Computed values

Mg6 Te8 Zr1 [Fm3̄m] | PET-OMAD-S+D3(BJ) (machine-learned potential) | shear modulus (Hill average): 28.60 GPa | Young's modulus (Hill average): 71.78 GPa | elastic constant C11: 105.5 GPa | elastic constant C12: 20.48 GPa | elastic constant C44: 21.81 GPa | Poisson's ratio (Hill average): 0.255
Co2 La2 Pb1 Si1 [P4mm] | r2SCAN+rVV10 | formation energy: -0.4 eV/atom
zinc-blende BP [F-43m], -2.4% biaxial strain in the (111) plane | r2SCAN+D3(BJ) | energy relative to the unstrained cell: 21.67 meV/atom | mean in-plane stress, positive in tension: -12.56 GPa
Pt3 W1 [I4/mmm], under 5 GPa pressure | PBEsol | density of states within about 0.2 eV of the Fermi level: 0.681 states/eV per atom | mean Fermi velocity: 4.290 10⁵ m/s
In6 O12 W1 [R3̄], -1.5% equibiaxial strain in (0001) | r²SCAN | lattice constant a: 9.375 Å | lattice constant c: 9.073 Å | density: 7.680 g/cm³ | mean distance to the nearest neighbour: 2.005 Å | shortest distance from W to its first shell of neighbours: 1.922 Å | longest distance from W to its first shell of neighbours: 1.922 Å; vs lab value: unstrained In6 O12 W1 (R-3): a = 9.494, c = 8.952 Å
Sr2CdO3 [I4/mmm], at 16 GPa | PBEsol | static dielectric constant: 18
Ga3 Ru2 Y1 [P6/mmm] | MS2 | volume: 17 Å³/atom
Al1 As2 Ga3 Se1 Sn1 [Cm] | HSE06 | volume: 25 Å³/atom
FeAs2 [I4/mcm] | HISS (remark: without LO-TO splitting) | highest zone-center phonon frequency: 277 cm-1
Cu1 Mg2 Sc2 [I4/mmm], uniaxial strain ε = -0.5% along [100] | HSE06 | volume: 21 Å³/atom
Cs1 P1 Rb2 [Fm3̄m] | SG4 | mean electron effective mass: 0.16 m_e
Ba3OS2 [P-3m1] | MACE-MPA-0 (machine-learned potential) | shear modulus (Hill average): 18.92 GPa | Young's modulus (Hill average): 49.33 GPa | elastic constant C11: 63.46 GPa | elastic constant C12: 37.52 GPa | elastic constant C13: 26.55 GPa | elastic constant C33: 68.49 GPa
Ag1 Au2 In1 Pd1 [P3m1] | r²SCAN | lowest optical phonon at the zone centre (negative if imaginary): 63.26 cm⁻¹
Hf1 Pt1 S2 Se2 [C2/m] | rVV10 | formation energy: -0.9 eV/atom
Cd2 Hg1 Mg2 Te5 [R3m], under biaxial strain of -3.6% in the (0001) plane, other dimensions fixed | GW (G₀W₀@r2SCAN) | theoretical band gap: 1.7 eV
N2 Si1 Zn1 [R3m] | BLYP+D3(BJ) (remark: without LO-TO splitting) | highest zone-center phonon frequency: 999 cm-1
Ba1 Cd1 Ir2 [R3̄m] | PET-OMat-S (machine-learned potential) | lowest optical phonon at the zone centre (negative if imaginary): 29.18 cm⁻¹
BeHg2Zn2Se5 [I-4m2] | HSE06 | density: 6.447 g/cm³ | mean distance to the nearest neighbour: 2.456 Å | lattice constant a: 4.041 Å | lattice constant c: 29.53 Å | mean distance from the Be site to its 4 nearest neighbours: 2.315 Å
C1 Mo1 N1 Ru1 [Amm2] | HSE06 | density of states within about 0.2 eV of the Fermi level: 0.321 states/eV per atom
SnGe3O4 [R3] | HSE06 | highest zone-centre vibration of the computed cell: 506.6 cm⁻¹ | energy of mixing from SnO and GeO in the P213 structure: -7.657 meV/atom
Bi1 La1 O2 Se1 [I4mm] | r²SCAN | density: 7.789 g/cm³ | mean distance to the nearest neighbour: 2.497 Å | lattice constant a: 3.962 Å | lattice constant c: 12.47 Å | mean distance from the Se site to its 22 nearest neighbours: 3.686 Å
TiAu2Sn [P4/mmm] | HSE06 | formation energy: -0.2 eV/atom
GaScInN3 [P2/m] | MACE-MPA-0 (machine-learned potential) | lowest optical phonon at the zone centre (negative if imaginary): -129.5 cm⁻¹
Si2N2O [Cc] | r2SCAN+D3(BJ)-ATM | volume: 11 Å³/atom; vs lab value: Si2N2O (Cmc21): volume = 11.76 Å³/atom (diffraction)
Al1 Ga1 Ru1 [Pmmm] | SevenNet-l3i5 (machine-learned potential) | volume: 17 Å³/atom
Al1 K1 Si1 [P6₃/mmc] | PET-OMat-S+D3(BJ) (machine-learned potential) | bulk modulus: 33 GPa
NbAg4 [I4/m] | optB86b-vdW | theoretical band gap: 0.0 eV
Mg3ZnSe4 [R-3m], at 7.5 GPa | r²SCAN | lattice constant a: 3.728 Å | lattice constant c: 36.51 Å | density: 5.149 g/cm³ | mean distance to the nearest neighbour: 2.628 Å | shortest distance from Se to its first shell of neighbours: 2.604 Å | longest distance from Se to its first shell of neighbours: 2.654 Å
Na3AuO [Pm-3m], +1% biaxial strain in the (001) plane | BEEF-vdW | energy relative to the unstrained cell: 0.662 meV/atom | mean in-plane stress, positive in tension: 0.643 GPa
Ge1 Mg2 O4 Zn1 [Pmm2] | HSE06 (remark: doubtful: it includes the strain energy of another functional's geometry) | formation energy: -1.8 eV/atom
Ge3 Sn1 Te4 [R3m] | LDA (remark: doubtful) | theoretical band gap: 0.0 eV
Ge1 W1 [P2₁3], uniaxial strain ε = -4.5% along [111] | r²SCAN | theoretical band gap: 0.0 eV